Simulation summary

PET-OMAD-S (machine-learned potential) gives PbCdSSe [R3m] an elastic constant C44 of 29.81 GPa, a Poisson's ratio (Hill average) of 0.325, a longitudinal speed of sound in a polycrystal of 3.574 km/s, a transverse speed of sound in a polycrystal of 1.821 km/s and an elastic Debye temperature of 211.1 K.

DFT-r2SCAN gives NaCa2Ta3O10 [P4/mmm] a mean electron mass of 0.43 electron masses.

DFT-PBEsol predicts that Zr3Se2S4 [P-1] (-0.5% biaxial strain in the (001) plane) (remark: doubtful) has a mean electron mass of 0.52 electron masses.

DFT-PBE gives SnZrO3 [Pm-3m] a mean electron mass of 0.25 electron masses.

PET-OMat-S (machine-learned potential) gives Ni2BiBr [P-4m2] an elastic constant C44 of 6.56 GPa, a Poisson's ratio (Hill average) of 0.406, a longitudinal speed of sound in a polycrystal of 2.970 km/s, a transverse speed of sound in a polycrystal of 1.184 km/s and an elastic Debye temperature of 142.5 K.

SevenNet-0 (machine-learned potential) predicts that K2SeO [P-6m2] (remark: without LO-TO splitting) has a top optical phonon of 606 cm⁻¹.

DFT-PBE predicts that MgLu [Pm-3m] (on the lattice of MgY) has a density of states within about 0.2 eV of the Fermi level of 1.107 states/eV per atom, a mean Fermi velocity of 3.935 10⁵ m/s, a Drude plasma energy (mean over directions) of 4.684 eV and a resistivity times mean free path, ρλ (mean over directions) of 10.67 10⁻¹⁶ Ω m².

MACE-MPA-0 (machine-learned potential) gives rock salt CrN [Fm-3m] (remark: not the ground state) a longitudinal speed of sound in a polycrystal of 5.558 km/s, a transverse speed of sound in a polycrystal of 2.436 km/s and an elastic Debye temperature of 398.8 K.

DFT-PBE predicts that ordered CdSe0.5Te0.5 [P3m1] has a volume of 33.0 Å³ per atom.

GFN1-xTB (tight binding) gives Al3P2As [I-4m2] a shear modulus (Hill average) of 34.81 GPa, a Young's modulus (Hill average) of 89.41 GPa, an elastic constant C11 of 123.9 GPa, an elastic constant C12 of 29.94 GPa, an elastic constant C13 of 53.89 GPa and an elastic constant C33 of 98.95 GPa.

AM05 predicts that YScAlN3 [P3m1] (remark: doubtful: the gap is so narrow that the bands may be inverted) has a hole mass (harmonic mean over directions) of 0.419 m_e.

DFT-PBE predicts that Au7Pd3Sn2Bi3 [P3m1] has a volume of 22.6 Å³ per atom.

DFT-PBEsol predicts that TiAlC2 [P4/mmm] has an elastic Debye temperature of 811.4 K.

DFT-PBE gives ordered Mg0.5Zn0.5O [P3m1] (-1% biaxial strain in the (0001) plane) (remark: without LO-TO splitting) a top optical phonon of 524 cm⁻¹.

DFT-PBE predicts that cubic SrTiO3 [Pm-3m] (remark: without LO-TO splitting) has a top optical phonon of 504 cm⁻¹. In experiments on it, the highest zone-centre phonon is 546 cm⁻¹ (cubic perovskite, earlier experimental reports).

GFN1-xTB (tight binding) predicts that ordered Sn0.2Si0.8C [P3m1] (-2.4% biaxial strain in the (0001) plane) (remark: without LO-TO splitting) has a top optical phonon of 890 cm⁻¹.

rigid-ion Morse (force field) predicts that Sr2ZrSnO6 [Amm2] (remark: doubtful) has a volume of 14.0 Å³ per atom.

DFT-PBEsol gives FePd2Ni3 [P4mm] a volume of 12.1 Å³ per atom.

GW (G₀W₀@PBE) gives CuPt-ordered GaP0.5As0.5 a computed smallest direct gap of 1.840 eV. Experimentally, GaP0.5As0.5 (alloy, F-43m) has a smallest direct gap of 2.04 eV (polycrystal, 1e+17 carriers per cm³, 300 K, electroreflectance).

DFT (LDA) predicts that a sheet of In6Se5S has an electron affinity of 4.59 eV.

DFT-r2SCAN predicts that MgCd4ZnTe6 [Cm] (+1% biaxial strain in the (001) plane) has a mean electron mass of 0.11 electron masses.

DFT-PBE gives KLaIrO4 [I4mm] a density of states within about 0.2 eV of the Fermi level of 0.548 states/eV per atom.

MS2 gives Y2Sc2InN5 [C2/m] a computed band gap of 1.03 eV.

optB88-vdW gives ordered NbW0.75Mo0.25 [Pm] (-4.5% biaxial strain in the (001) plane) a computed band gap of 0.00 eV.